Computed values

Q: What does r2SCAN+D3(BJ) give for trigonal HfPbSe3Te (No. 156) ((0001) in-plane biaxial strain of +0.8%)?
A: The density of states within about 0.2 eV of the Fermi energy is 0.163 states/eV per atom, the E_strained − E_unstrained is 1.131 meV per atom and the mean in-plane normal stress in the tension-positive convention is 0.833 GPa.

Q: What does DD-r2SCANH give for fluorite ZrO2?
A: The calculated smallest valence-to-conduction band gap at the same k-point is 5.924 eV.
Measurements on ZrO2 (monoclinic, P21/c) find a smallest direct gap of 5.3 eV (electron energy loss spectroscopy).

Q: What does GAM give for rhombohedral Zr2AgAl3 (No. 166)?
A: The density of states within about 0.2 eV of the Fermi energy is 0.839 states/eV per atom.

Q: What does HSE06 give for Al2CO (P-4m2)?
A: The calculated electronic band gap is 1.94 eV.

Q: What does PET-OMAD-S (machine-learned potential) give for tetragonal B5N4P (No. 82)?
A: The G_VRH is 280.0 GPa, the E_VRH is 636.1 GPa, the c11 is 614.0 GPa, the c12 is 120.1 GPa, the c13 is 139.2 GPa and the c33 is 594.2 GPa.

Task: estimate the HSE12s result for tetragonal Sr2CaInC (No. 123).
Answer: c33 75.62 GPa, c44 12.54 GPa, polycrystalline Poisson's ratio ν (Hill average) 0.302, polycrystalline longitudinal elastic wave velocity v_l 3.804 km/s, speed of sound (shear waves, polycrystal) 2.025 km/s and Debye temperature derived from elastic moduli 214.6 K

Q: What does PBEsol give for GaAl2AsBi2 (P3m1)?
A: The bulk modulus B is 49 GPa.

Task: estimate the r2SCAN result for Pd8Te (I4/mmm) (-1% uniaxial strain along [001]).
Answer: unit-cell parameter a 8.355 Å, c 4.011 Å, ρ_calc 11.61 g/cm³, average nearest-neighbor distance ⟨d_NN⟩ 2.770 Å, minimum first-shell distance around Pd 2.763 Å and longest Pd–X distance (X = first-shell neighbor) 2.826 Å